{"compound": "hexagonal Hf2N2S", "space_group": "P6_3/mmc, hexagonal", "method": "PBE0", "theoretical energy gap [eV]": 2.51}
{"compound": "t-ZrO2", "system": "-3.6% (001) biaxial strain, out-of-plane dimension fixed", "method": "hybrid DFT (HSE06)", "theoretical energy gap [eV]": 5.97, "measured": "unstrained ZrO2 (tetragonal, P42/nmc): band gap = 5.8 eV"}
{"compound": "tetragonal Pd3As", "space_group": "I-4, tetragonal", "system": "(001)-plane biaxial strain: +2%", "method": "DFT (PBE)", "theoretical energy gap [eV]": 0.00}
{"compound": "tetragonal YTaO4", "space_group": "P-4m2, tetragonal", "system": "at 4.5 GPa", "method": "DFT (PBEsol)", "theoretical energy gap [eV]": 2.27, "measured": "YTaO4 (P2/c): optical gap = 5.1 eV (at an unstated temperature, from absorption and luminescence, on a powder)"}